{"compound": "FrKLuAgCl6", "space_group": "#216", "method": "PBEsol", "frequency of the lowest Γ-point optical mode (negative values denote imaginary frequencies) [cm-1]": -44.93, "average high-frequency dielectric constant": 3.302, "strong-absorption edge at α = 10 × 10⁴ cm⁻¹ [eV]": 4.375, "power reflection coefficient at 589 nm [%]": 10.41, "real refractive index (589 nm)": 1.952, "extinction coefficient at 589 nm": 0.000}
{"compound": "Mg2MnN3", "space_group": "#2", "system": "-2% strain applied along the [001] axis", "method": "PBEsol", "unit-cell parameter a [angstrom]": 5.242, "cell parameter along the b axis [angstrom]": 5.322, "cell parameter along the c axis [angstrom]": 5.783, "density ρ [g/cm3]": 3.455, "average nearest-neighbour interatomic distance [angstrom]": 1.842, "minimum distance from N to its nearest neighbors [angstrom]": 1.678}
{"compound": "K4CdCl6", "space_group": "R-3c", "system": "+3% biaxial strain in the (0001) plane", "method": "HSE06", "calculated smallest direct gap [eV]": 5.506, "strain-induced change in total energy [meV per atom]": 4.380, "avg. in-plane stress (+ = tension) [GPa]": 0.861}
{"compound": "In4SnTe4", "space_group": "#205", "method": "r²SCAN+D3(BJ)-ATM", "volume [Å3/atom]": 34.3}
{"compound": "AgSn", "space_group": "#63", "method": "PBEsol", "volume [Å3/atom]": 21.3}
{"compound": "Ir8AgAu", "space_group": "#10", "method": "PET-OMat-S (machine-learned potential)", "frequency of the lowest Γ-point optical mode (negative values denote imaginary frequencies) [cm-1]": 56.16}
{"compound": "wurtzite-stannite Cu2MnSiSe4", "method": "PBEsol", "E_f [eV/atom]": -0.29}
{"compound": "In3AsS3", "space_group": "#11", "method": "PET-MAD-S 1.6 (machine-learned potential)", "E_f [eV/atom]": -0.52}
{"compound": "CoPtPd2", "space_group": "#47", "method": "HSE06", "net magnetic moment μ [μB per atom]": 0.80}
{"compound": "Nb3Co2PtSi3", "space_group": "#156", "method": "SevenNet-l3i5 (machine-learned potential)", "E_f [eV/atom]": -0.42}
{"compound": "Mg4Hg2STe5", "space_group": "#156", "system": "P = 2 GPa", "method": "r2SCAN", "unit-cell parameter a [angstrom]": 4.124, "cell parameter along the c axis [angstrom]": 20.34, "density ρ [g/cm3]": 6.478, "average nearest-neighbour interatomic distance [angstrom]": 2.880, "minimum distance from Te to its nearest neighbors [angstrom]": 2.913, "maximum first-shell bond length around tellurium [angstrom]": 3.039}
{"compound": "monoclinic benzene (C6H6)", "space_group": "#14", "system": "under biaxial strain of +3% in the (001) plane", "method": "mTASK", "remark": "doubtful", "conduction-band effective mass [m0]": 2.15}
{"compound": "VCoGe", "space_group": "#62", "method": "r2SCAN", "unit-cell parameter a [angstrom]": 6.022, "cell parameter along the b axis [angstrom]": 3.633, "cell parameter along the c axis [angstrom]": 6.902, "density ρ [g/cm3]": 8.029, "average nearest-neighbour interatomic distance [angstrom]": 2.375, "minimum distance from Co to its nearest neighbors [angstrom]": 2.295}
{"compound": "KAlSe2", "space_group": "#140", "system": "under biaxial strain of -2.4% in the (001) plane", "method": "HLE17", "calculated band gap [eV]": 3.77}
{"compound": "TaRuCu4", "space_group": "F-43m", "method": "SevenNet-l3i5 (machine-learned potential)", "bulk modulus B [GPa]": 254}
{"compound": "W4ReMo3Sn4", "space_group": "Amm2", "system": "+0.75% biaxial strain in the (100) plane", "method": "r2SCAN", "unit-cell parameter a [angstrom]": 4.478, "cell parameter along the b axis [angstrom]": 4.533, "cell parameter along the c axis [angstrom]": 22.16, "density ρ [g/cm3]": 12.44, "average nearest-neighbour interatomic distance [angstrom]": 2.740, "minimum distance from Re to its nearest neighbors [angstrom]": 2.655}
{"compound": "CoAuAgIn", "space_group": "#119", "system": "P = 6 GPa", "method": "AM05", "net magnetic moment μ [μB per atom]": 0.00}
{"compound": "CsRbCu6Se4", "space_group": "Cm", "method": "r2SCAN", "density ρ [g/cm3]": 5.971, "average nearest-neighbour interatomic distance [angstrom]": 2.582, "unit-cell parameter a [angstrom]": 15.31, "cell parameter along the b axis [angstrom]": 4.033, "cell parameter along the c axis [angstrom]": 8.814, "conventional unit-cell parameter β [°]": 110.6}
{"compound": "GaNbO4", "space_group": "#12", "system": "under biaxial strain of +1.5% in the (001) plane", "method": "PBEsol", "strain-induced change in total energy [meV per atom]": 5.186, "avg. in-plane stress (+ = tension) [GPa]": 4.808}
{"compound": "β-HgS", "method": "PET-MAD-S 1.6 (machine-learned potential)", "remark": "doubtful: it includes the strain energy of another functional's geometry", "E − E(P3221) [meV per atom]": 37.60}
{"compound": "TiMo3", "space_group": "Fm-3m", "system": "+2% biaxial strain in the (111) plane", "method": "LDA", "near-Fermi-level density of states (DOS, window half-width ≈ 0.2 eV) [states/eV per atom]": 0.822, "⟨vF⟩ [10⁵ m/s]": 5.476}
{"compound": "scheelite-type ZrSiO4", "method": "HSE06", "unit-cell parameter a [angstrom]": 4.731, "cell parameter along the c axis [angstrom]": 10.49, "density ρ [g/cm3]": 5.188, "average nearest-neighbour interatomic distance [angstrom]": 1.731, "minimum distance from O to its nearest neighbors [angstrom]": 1.648, "maximum first-shell bond length around oxygen [angstrom]": 1.648, "observed": "a = 4.734 Å (scheelite), density = 5.19 g/cm³ (scheelite type)"}
{"compound": "Sn2GeSi5", "space_group": "P1", "method": "MS1", "remark": "doubtful: it includes the strain energy of another functional's geometry", "total energy with respect to the Amm2-ordered phase [meV per atom]": 6.289}
{"compound": "ordered WSTe0.75Se0.25", "space_group": "#8", "method": "r²SCAN+rVV10", "calculated band gap [eV]": 0.18}
{"compound": "CrB", "space_group": "P63/mmc", "method": "MACE-MPA-0 (machine-learned potential)", "volume [Å3/atom]": 9.0, "observed": "CrB (Cmcm): volume = 8.55 Å³/atom (diffraction)"}
{"compound": "ordered CuGa0.5Al0.5SSe", "space_group": "#5", "method": "SCAN", "remark": "doubtful: it includes the strain energy of another functional's geometry", "E_f [eV/atom]": -0.72}
{"compound": "ordered GeS0.5Te1.5", "space_group": "#164", "method": "rev-vdW-DF2", "volume [Å3/atom]": 25.5}
{"compound": "FeIr8", "space_group": "#139", "system": "under biaxial strain of +2% in the (001) plane", "method": "r2SCAN", "net magnetic moment μ [μB per atom]": 0.22}
{"compound": "ordered Ni3Si0.5Ge0.5", "space_group": "#123", "system": "-1% strain applied along the [100] axis", "method": "r2SCAN", "volume [Å3/atom]": 10.7}
{"compound": "La6Sb3PSe2", "space_group": "C2/m", "system": "on the lattice of La6As3PSe2", "method": "r2SCAN", "near-Fermi-level density of states (DOS, window half-width ≈ 0.4 eV) [states/eV per atom]": 0.324, "Hill-averaged shear modulus GH [GPa]": 42.38, "E_Hill [GPa]": 109.9, "Poisson's ratio (Hill)": 0.297, "vL (polycrystal) [km s⁻¹]": 4.711, "polycrystalline shear wave velocity [km s⁻¹]": 2.531}
{"compound": "IrCu4Al7", "space_group": "#35", "system": "P = 16 GPa", "method": "LDA", "near-Fermi-level density of states (DOS, window half-width ≈ 0.4 eV) [states/eV per atom]": 0.290}
{"compound": "Fe4PtNi", "space_group": "#191", "method": "LDA", "net magnetic moment μ [μB per atom]": 1.37}